Simulation summary

formula, symmetry, case, experiment, method, remark, result
trigonal Zn₂Hg₃CdS₆, No. 156, -, -, PET-MAD-S 1.6 (machine-learned potential), -, compression modulus 61 GPa
monoclinic In₂Cu₂SSe₃, No. 5, -, -, DFT (PBE), -, average In-site bond length (4 nearest neighbors) 2.618 Å
tetragonal In₂TlCr, No. 136, -, -, DFT (PBE), -, magnetization M 0.0 μB per atom
rhombohedral CaGeSi, No. 160, -, -, DFT (PBE), -, unit-cell parameter a 3.923 Å; unit-cell edge length c 15.83 Å; crystal density 3.325 g/cm3; mean nearest-neighbour distance 2.694 Å
orthorhombic In₂TeS, No. 69, at 1 GPa, -, DFT (PBEsol), -, unit-cell parameter a 6.885 Å; b-axis lattice constant 11.16 Å; unit-cell edge length c 11.19 Å; crystal density 6.011 g/cm3; mean nearest-neighbour distance 2.794 Å; distance from tellurium to the closest atom in its first coordination shell 2.807 Å
monoclinic PbGeF₈, No. 12, -, -, r²SCAN+rVV10, -, volume per atom 13 Å³/atom
monoclinic GaCuCd₄O₆, No. 10, at 6 GPa, -, DFT (PBEsol), -, volume per atom 11 Å³/atom
tetragonal PdCoCr₂, No. 123, -, -, PET-OMat-S (machine-learned potential), -, Hill shear modulus 111.5 GPa; VRH Young's modulus 278.6 GPa; C11 389.7 GPa; C12 25.20 GPa; C13 131.1 GPa; C33 316.5 GPa
WReSe4, P-6m2, -, -, DFT-LDA, -, magnetization M 0.0 μB per atom
cubic HgCu₂Zr, No. 225, -, -, DFT (PBEsol), -, volume per atom 16 Å³/atom
orthorhombic Ni₆Pt₃Fe₂Mn, No. 25, -, -, MACE-MPA-0 (machine-learned potential), without LO-TO splitting, highest Γ-point phonon frequency 256 cm^-1
monoclinic TiZrZn₂O₆, No. 12, +1% biaxial strain in the (001) plane, -, PET-OMat-S (machine-learned potential), -, volume per atom 13 Å³/atom
four-layer hexagonal barium ruthenate, -, -, BaRuO3 (R-3m): volume = 13.78 Å³/atom (diffraction), SevenNet-l3i5 (machine-learned potential), -, volume per atom 14 Å³/atom
HfTi2GeO8, Pmmm, -, -, DFT (PBEsol), -, volume per atom 11 Å³/atom
tetragonal NbMnAgO₄, No. 91, -, -, PBE+U, -, volume per atom 14 Å³/atom
monoclinic TaLaBa₂O₆, No. 12, +1% biaxial strain in the (001) plane, -, DFT (PBEsol), -, theoretical energy gap 3.6 eV
In4SbP3, P-43m, on the lattice of In4SbAs3, -, r²SCAN+D3(BJ)-ATM, -, compression modulus 43 GPa
Zr₂Se₃S, -, "two-dimensional crystal, +3% biaxial strain in its plane", -, LDA (VWN), -, conduction-band effective mass 0.44 m_e
orthorhombic AuPdTi₂, No. 25, +1.5% uniaxial strain along [001], -, EAM (force field), -, volume per atom 17 Å³/atom
tetragonal In₃PSb₂, No. 119, -, -, DFT (PBE), -, Hill shear modulus 21.75 GPa; VRH Young's modulus 55.73 GPa; C11 75.93 GPa; C12 19.43 GPa; C13 32.26 GPa; C33 61.90 GPa
cubic Sn₃In, No. 225, -, -, MACE-MPA-0 (machine-learned potential), -, ΔE_f 0.0 eV/atom
rhombohedral Co₁₇Lu₂B₃, No. 166, -, -, DFT (PBE), -, unit-cell parameter a 8.528 Å; unit-cell edge length c 12.25 Å
orthorhombic Ge₄Si, No. 74, -3% biaxial strain in the (001) plane, "unstrained Ge0.8Si0.2 (diamond, random alloy, Fd-3m): band gap = 0.85 eV (300 K)", SCAN, -, theoretical energy gap 0.3 eV
monoclinic PbSi₇C₅Ge₃, No. 6, -, -, DFT (PBEsol), -, mean first-shell distance at the Pb site 2.841 Å